{"compound": "Mg2Hg2TeSe3", "space_group": "Fmm2", "method": "MS0", "E_form [eV per atom]": -0.74}
{"compound": "monoclinic Na2GeSeTe", "space_group": "P21/m", "method": "r2SCAN meta-GGA", "E_form [eV per atom]": -0.77}
{"compound": "monoclinic ordered Sc3SiTe0.5Se1.5", "space_group": "C2", "method": "r²SCAN+SOC", "E_form [eV per atom]": -1.46}
{"compound": "orthorhombic LaAl3", "space_group": "Pmmn", "observed": "LaAl3 (P63/mmc): formation enthalpy = -176 kJ/mol (powder, direct calorimetry)", "method": "HSE06 hybrid DFT", "E_form [eV per atom]": -0.47}
{"compound": "rhombohedral Pb3CdS2Se2", "space_group": "R-3m", "method": "r2SCAN meta-GGA", "E_form [eV per atom]": -0.67}
{"compound": "SrAu2AlSn", "space_group": "Imm2", "method": "DFT (PBEsol)", "E_form [eV per atom]": -0.57}
{"compound": "rhombohedral In2ZrN2", "space_group": "R-3m", "method": "HSE06+D3(BJ)", "E_form [eV per atom]": -0.62}
{"compound": "cubic LaInF6", "space_group": "Fm-3m", "method": "r2SCAN meta-GGA", "E_form [eV per atom]": -3.56}
{"compound": "orthorhombic AuGe2SiP4", "space_group": "Fmm2", "method": "r2SCAN meta-GGA", "remark": "doubtful: the cell's symmetry or starting geometry may have kept it from a lower structure", "E_form [eV per atom]": -0.03}
{"compound": "tetragonal ordered YTa0.5Nb0.5Si", "space_group": "P-4m2", "method": "HSE06 hybrid DFT", "remark": "doubtful: it includes the strain energy of another functional's geometry", "E_form [eV per atom]": -0.72}
{"compound": "SrCoSi6", "space_group": "P4/mmm", "method": "r2SCAN meta-GGA", "E_form [eV per atom]": -0.13}
{"compound": "HfNb2N", "space_group": "P4/nmm", "method": "r2SCAN meta-GGA", "E_form [eV per atom]": -0.90}
{"compound": "tetragonal BaZnAl3", "space_group": "I-4m2", "method": "r2SCAN meta-GGA", "E_form [eV per atom]": -0.26}
{"compound": "orthorhombic ZrW3B4", "space_group": "Pmm2", "method": "PET-OMAD-S (machine-learned potential)", "E_form [eV per atom]": -0.55}
{"compound": "HfTaMo2C4", "space_group": "Cmmm", "method": "DFT-LDA", "remark": "doubtful: it includes the strain energy of another functional's geometry", "E_form [eV per atom]": -0.43}
{"compound": "Hg2Zn3S2Te3", "space_group": "R3m", "method": "DFT (PBEsol)", "E_form [eV per atom]": -0.33}
{"compound": "orthorhombic Ca2CuAuZn4Sn2", "space_group": "Amm2", "method": "rev-vdW-DF2", "E_form [eV per atom]": -0.32}
{"compound": "MnFePt2", "space_group": "I-4m2", "method": "DFT (PBEsol)", "E_form [eV per atom]": -0.23}
{"compound": "orthorhombic ScInTe3", "space_group": "Cmc21", "method": "optB88-vdW", "remark": "doubtful: it includes the strain energy of another functional's geometry", "E_form [eV per atom]": -0.79}
{"compound": "rhombohedral Ir6SnPb5", "space_group": "R32", "method": "PET-OMAD-S (machine-learned potential)", "E_form [eV per atom]": 0.23}
{"compound": "orthorhombic ordered ZnS0.25Se0.5Te0.25", "space_group": "Amm2", "method": "PET-OMAD-S (machine-learned potential)", "E_form [eV per atom]": -0.61}
{"compound": "tetragonal Cd2ZnSeTe2", "space_group": "I-4m2", "method": "LAK", "E_form [eV per atom]": -0.67}
{"compound": "rhombohedral HfTiNiW3", "space_group": "R3m", "method": "PET-OMat-S (machine-learned potential)", "E_form [eV per atom]": -0.04}
{"compound": "trigonal Y2S3", "space_group": "P-3m1", "observed": "Y2S3 (P21/m): formation enthalpy = -1180 kJ/mol (298 K)", "method": "DFT-LDA", "E_form [eV per atom]": -2.21}